Computed values

PET-OMat-S (machine-learned potential) predicts that Hf4C3N (space group Pm-3m) has a volume of 12.3 A^3/atom. AM05 predicts that cadmium metasilicate (space group R32) has a volume of 10.3 A^3/atom. Measurements on CdSiO3 (P21/c) find a volume of 12.62 Å³/atom (293 K, diffraction). DFT (PBEsol) gives the platinum palladium silicide PtPdSi2 (space group Pmc2_1) a volume of 14.7 A^3/atom. DFT (PBE) predicts that Ti7CrCN3 (space group C2) has a volume of 12.6 A^3/atom. DFT-LDA gives NbMnGe (space group P-62m) a volume of 13.7 A^3/atom. Experimentally, it has a volume of 14.94 Å³/atom (diffraction). DFT (PBEsol) gives NiPd3AgCuIn2 (space group Pm) a volume of 15.1 A^3/atom. DFT (PBEsol) gives HfZr3Si4C8 (space group Cm) a volume of 12.7 A^3/atom. MACE-MPA-0+D3(BJ) (machine-learned potential) predicts that silver bismuth sulfide (space group R-3m) has a volume of 21.7 A^3/atom. Experiment gives AgBiS2 (P-3m1) a volume of 22.79 Å³/atom (diffraction).